Simulation summary

GdNa3I3Br3 (space group R3, no. 146) by hybrid DFT (HSE06) -> calculated minimum direct band gap 4.39 eV, calculated band gap in the presence of spin-orbit coupling 3.73 eV
AuSr8As5 (space group I-4, no. 82) by r²SCAN+rVV10 -> calculated minimum direct band gap 1.30 eV, calculated band gap in the presence of spin-orbit coupling 0.92 eV
TaScBa2S6 (space group R-3m, no. 166) by DFT (r2SCAN) -> calculated minimum direct band gap 0.44 eV, calculated band gap in the presence of spin-orbit coupling 0.43 eV
NaCmF4 (space group P3, no. 143) by hybrid DFT (HSE06) -> calculated minimum direct band gap 7.46 eV, calculated band gap in the presence of spin-orbit coupling 6.41 eV
BiBa4Te2Br (space group I4/mmm, no. 139) by hybrid DFT (HSE06) -> calculated minimum direct band gap 1.04 eV, calculated band gap in the presence of spin-orbit coupling 0.57 eV, calculated lowest direct bandgap including spin-orbit interaction 0.57 eV
SnIn4Se4 (space group Pa-3, no. 205) by hybrid DFT (HSE06) -> calculated minimum direct band gap 1.72 eV, calculated band gap in the presence of spin-orbit coupling 1.57 eV, calculated lowest direct bandgap including spin-orbit interaction 1.57 eV; vs experiment: band gap 1.6 eV (powder, diffuse reflectance UV-visible spectroscopy)
GaYPbCl6 (space group P42nm, no. 102) by hybrid DFT (HSE06) -> calculated minimum direct band gap 4.03 eV, calculated band gap in the presence of spin-orbit coupling 3.38 eV, calculated lowest direct bandgap including spin-orbit interaction 3.46 eV
Cu2ZnTeO6 (space group C2/c) by r²SCAN+U -> calculated minimum direct band gap 2.12 eV, calculated band gap in the presence of spin-orbit coupling 2.02 eV
Tl2NbBr4Cl2 (space group C2/m) by r²SCAN+rVV10 -> calculated minimum direct band gap 0.65 eV, calculated band gap in the presence of spin-orbit coupling 0.56 eV
CuMn2O4 (space group Imma) by hybrid DFT (HSE06) -> calculated minimum direct band gap 0.54 eV
Sr3BaGe2 (space group Pmc21, no. 26) by GW (G₀W₀@r²SCAN) -> calculated minimum direct band gap 0.64 eV, QP renormalization factor Z_VBM 0.71, Z factor at the conduction band edge 0.72, calculated band gap in the presence of spin-orbit coupling 0.64 eV, calculated lowest direct bandgap including spin-orbit interaction 0.64 eV
Ce2KI6 (space group P-31m, no. 162) by r²SCAN+U -> calculated minimum direct band gap 0.15 eV, calculated band gap in the presence of spin-orbit coupling 0.15 eV
Cm2O2(SO4) (space group C2/c, no. 15) by hybrid DFT (HSE06) -> calculated minimum direct band gap 6.12 eV, calculated band gap in the presence of spin-orbit coupling 5.33 eV
EuMn2P2 (space group P-3m1) by hybrid DFT (HSE06) -> calculated minimum direct band gap 0.85 eV
PdMnCuO4 (space group Imma, no. 74) by hybrid DFT (HSE06) -> calculated minimum direct band gap 1.17 eV
Mn3NiLi3O8 (space group P-1, no. 2) by hybrid DFT (HSE06) -> calculated minimum direct band gap 2.61 eV
Mn4SrO8 (space group C2/m, no. 12) by hybrid DFT (HSE06) -> calculated minimum direct band gap 3.06 eV
Cd3Hg2SeS4 (space group I-4m2, no. 119) by hybrid DFT (HSE06) -> calculated minimum direct band gap 1.04 eV, calculated band gap in the presence of spin-orbit coupling 0.98 eV, calculated lowest direct bandgap including spin-orbit interaction 0.98 eV
Ba2PbSi2O10S (space group Pnma, no. 62) by hybrid DFT (HSE06) -> calculated minimum direct band gap 5.71 eV, calculated band gap in the presence of spin-orbit coupling 5.02 eV, calculated lowest direct bandgap including spin-orbit interaction 5.43 eV
Ag6InF12 (space group R-3) by hybrid DFT (HSE06) -> calculated minimum direct band gap 0.33 eV
Rb3AcBi2O6 (space group P-3m1) by hybrid DFT (HSE06) -> calculated minimum direct band gap 4.27 eV, calculated band gap in the presence of spin-orbit coupling 3.99 eV, calculated lowest direct bandgap including spin-orbit interaction 4.14 eV
Pu2UK3S6 (space group C2/m, no. 12) by hybrid DFT (HSE06) -> calculated minimum direct band gap 0.78 eV
In2PbBr6 (space group R3, no. 146) by hybrid DFT (HSE06) -> calculated minimum direct band gap 3.24 eV, calculated band gap in the presence of spin-orbit coupling 2.67 eV, calculated lowest direct bandgap including spin-orbit interaction 2.83 eV
ZrTe3O8 (space group Ia-3, no. 206) by hybrid DFT (HSE06) -> calculated minimum direct band gap 5.08 eV, calculated band gap in the presence of spin-orbit coupling 4.92 eV, calculated lowest direct bandgap including spin-orbit interaction 4.92 eV
HgCu2CaBa2O6 (space group P4/mmm, no. 123) by r²SCAN+U -> calculated minimum direct band gap 1.66 eV, calculated band gap in the presence of spin-orbit coupling 0.88 eV
PdTl2I2Cl2 (space group Pmm2, no. 25) by hybrid DFT (HSE06) -> calculated minimum direct band gap 1.89 eV, calculated band gap in the presence of spin-orbit coupling 1.42 eV, calculated lowest direct bandgap including spin-orbit interaction 1.66 eV
InTl2Na3O6 (space group C2/m, no. 12) by hybrid DFT (HSE06) -> calculated minimum direct band gap 2.32 eV, calculated band gap in the presence of spin-orbit coupling 2.20 eV, calculated lowest direct bandgap including spin-orbit interaction 2.29 eV
tetragonal Rh2NiO4 by hybrid DFT (HSE06) -> calculated minimum direct band gap 2.49 eV
C17H15N5O2 (space group P1, no. 1) by hybrid DFT (HSE06) -> calculated minimum direct band gap 2.89 eV, calculated band gap in the presence of spin-orbit coupling 2.84 eV
C36H34N2 (space group P-1, no. 2) by hybrid DFT (HSE06) -> calculated minimum direct band gap 2.91 eV, calculated band gap in the presence of spin-orbit coupling 2.87 eV
TbPrH2Cl4 (space group P-6m2, no. 187) by r²SCAN+rVV10 (remark: 4f levels left out) -> calculated minimum direct band gap 4.45 eV
Pu2BaF8 (space group P-1, no. 2) by hybrid DFT (HSE06) -> calculated minimum direct band gap 3.56 eV